Within DFT-PBE, ZrW$_2$ in Fd$\bar{3}$m (+2.25% (001) biaxial strain, out-of-plane dimension fixed) is found to have an average nearest-neighbor distance of 2.885 angstrom, a minimum distance from W to its nearest neighbors of 2.735 angstrom and a longest W–X distance (X = first-shell neighbor) of 2.765 angstrom.

Within rev-vdW-DF2+U, TiCr3S6 in R3 (remark: doubtful) is found to have a near-Fermi-level density of states (DOS, window half-width ≈ 0.2 eV) of 0.368 states/eV per atom, a spin polarization around the Fermi energy of -86.47 % and a maximum local spin moment of 3.014 μ_B.

TaVN$_2$ in P$\bar{6}$ (at 1.5 GPa) was studied in PET-OMAD-S (machine-learned potential), where its atomic volume equals 10 Å³/atom.

RbFe$_2$TaO$_6$ in Imm2 was studied in PBE+U, where its a-axis lattice constant equals 3.644 angstrom, its cell length b equals 8.220 angstrom and its lattice parameter c equals 10.03 angstrom.

As measured, unstrained GaP (F-43m) has an electronic permittivity of 9.11 and a refractive index of 3.36 (at 640 nm). Within DFT-PBEsol, gallium monophosphide in R$\bar{3}$m (under biaxial strain of -1.5% in the (0001) plane) (remark: doubtful) is found to have an average high-frequency dielectric constant of 12.56 and a n$_{avg}$ (long-wavelength limit, mean over directions) of 3.543.

Within PET-MAD-S 1.6 (machine-learned potential), InAl2P3 in P3m1 is found to have a Hill shear modulus of 39.58 GPa, a modulus of elasticity (Hill average) of 100.8 GPa, a c$_{11}$ of 134.2 GPa, a c$_{12}$ of 47.76 GPa, a c$_{13}$ of 38.85 GPa and a c$_{33}$ of 148.2 GPa.

Within DFT-r2SCAN, CsHgAs$_3$O$_6$ in R3 (+2% (0001) biaxial strain, out-of-plane dimension fixed) is found to have an average nearest-neighbor distance of 1.907 angstrom, a minimum distance from O to its nearest neighbors of 1.685 angstrom and a longest O–X distance (X = first-shell neighbor) of 1.826 angstrom.

In experiments on unstrained TiO2 (P42/mnm), the volume is 10.39 Å³/atom (300 K, diffraction). Within Buckingham (force field), rutile TiO2 in P42/mnm (-1.2% biaxial strain in the (001) plane) is found to have an atomic volume of 10 Å³/atom.